According to AM05, Na (Im-3m) has a bulk elastic modulus of 8 GPa. In the lab, it shows a bulk modulus of 6.42 GPa.
At the PET-OMAD-S (machine-learned potential) level, CuAgAl12 (C2/m) shows a bulk elastic modulus of 84 GPa.
At the MACE-MPA-0 (machine-learned potential) level, Al8 Au4 Ca1 (I4/mmm) shows a bulk elastic modulus of 98 GPa.
According to MACE-MPA-0 (machine-learned potential), post-perovskite CaSnO3 has a bulk elastic modulus of 128 GPa. Experiment gives CaSnO3 (Pnma) a bulk modulus of 162.6 GPa (single crystal, single-crystal X-ray diffraction under pressure).